First-principles data

## chalcopyrite copper gallium diselenide
PET-OMAD-S (machine-learned potential) results
mean atomic volume: 21.5 A^3/atom
measured: volume = 21.76 Å³/atom (293 K, diffraction)

## GaZrSc2 (P4/mmm, tetragonal)
HSE06 hybrid DFT results
lowest optical-branch frequency at the BZ center (negative for an imaginary mode): 118.8 cm^-1

## HgPdTl2Br6 (C2/m, monoclinic)
DFT (PBEsol) results
lowest optical-branch frequency at the BZ center (negative for an imaginary mode): 20.21 cm^-1
one-third of the trace of the high-frequency dielectric tensor: 5.908
long-wavelength index of refraction (isotropic average): 2.431

## PbHgS2 (P-4m2, tetragonal)
PBE0+SOC results
mean atomic volume: 30.3 A^3/atom

## Pb3SrS4 (R-3m, rhombohedral), -0.5% [1-100] uniaxial strain
DFT (PBEsol) results
mean atomic volume: 26.0 A^3/atom

## Sn5PbAs6 (Cm)
r²SCAN+D3(BJ) results
lowest optical-branch frequency at the BZ center (negative for an imaginary mode): 38.26 cm^-1

## open-framework Si (Si24) (Cmcm), +1% biaxial strain in the (010) plane
DFT-LDA results
total energy per atom referenced to zero strain: 2.260 meV/atom
⟨σ_∥⟩ (tension positive): 1.690 GPa

## SnSi2 (I-4m2, tetragonal), +2% (001) biaxial strain
PET-OMat-S (machine-learned potential) results
mean atomic volume: 25.7 A^3/atom

## AlInBa (I4/mmm, tetragonal)
optB88-vdW results
heat of formation: -0.31 eV per atom

## CuPd2Cd (Fm-3m, cubic)
r2SCAN meta-GGA results
density of electronic states g(E) within roughly 0.2 eV on either side of the Fermi level: 0.219 states/eV per atom
⟨v_F⟩: 8.714 10⁵ m/s

## V2Nb3CN4 (P3m1, trigonal)
PBEsol+DMFT results
largest paramagnetic-state d-shell local moment at long times: 0.197 μ_B
maximum short-time (τ = 0) d-shell moment: 1.727 μ_B
quasiparticle mass renormalization: 1.178

## Ta4C (I41/amd)
SOGGA results
density of electronic states g(E) within roughly 0.2 eV on either side of the Fermi level: 0.503 states/eV per atom

## ZnPd3Mg2 (P4/mmm, tetragonal)
r²SCAN+rVV10 results
calculated bandgap energy: 0.00 eV

## LiCsTeBrCl5 (P1, triclinic)
LAK results
remark: doubtful: it includes the strain energy of another functional's geometry
enthalpy of mixing ΔH_mix from the P312 end members CsLiTeCl6 and CsLiTeBr6: -3.186 meV/atom

## HgSnSrO2Br2 (Cm, monoclinic)
DFT (PBEsol) results
heat of formation: -1.52 eV per atom

## AgNi2Ir (R-3m, rhombohedral)
r2SCAN meta-GGA results
remark: without LO-TO splitting
maximum zone-center phonon frequency (no LO-TO splitting): 252 cm^-1

## CsKSn2O3 (C2), on the lattice of CsKPb2O3
DFT (PBEsol) results
lowest optical-branch frequency at the BZ center (negative for an imaginary mode): 39.45 cm^-1
one-third of the trace of the high-frequency dielectric tensor: 4.714
long-wavelength index of refraction (isotropic average): 2.171

## LiClF2 (P63/mmc, hexagonal)
PET-MAD-S 1.6 (machine-learned potential) results
remark: without LO-TO splitting
maximum zone-center phonon frequency (no LO-TO splitting): 563 cm^-1

## Cd2KCsCl4Br2 (I4/mmm, tetragonal)
HSE06 hybrid DFT results
direction-averaged hole mass m_h (harmonic mean): 0.550 m₀
Hill-averaged shear modulus G_H: 13.70 GPa
modulus of elasticity (Hill average): 35.80 GPa
frequency of the highest optical mode at Γ in the computed cell: 259.4 cm^-1
Poisson's ratio from the Hill-averaged bulk and shear moduli: 0.307
aggregate compressional wave velocity V_P: 3.606 km s⁻¹

## AlZnPt3Ca (P2/m, monoclinic)
PET-OMat-S (machine-learned potential) results
heat of formation: -0.82 eV per atom

## Zn3MnSe4 (P-43m, cubic)
DFT-LDA results
heat of formation: -0.41 eV per atom

## Sn3Rh5 (Cmmm, orthorhombic)
r2SCAN meta-GGA results
heat of formation: -0.40 eV per atom

## Co2IrLa (C2/m, monoclinic)
SevenNet-0 (machine-learned potential) results
K_0: 107 GPa

## LaPbO2Br (I4mm, tetragonal)
WC results
calculated lowest direct band-gap energy E_dir: 3.039 eV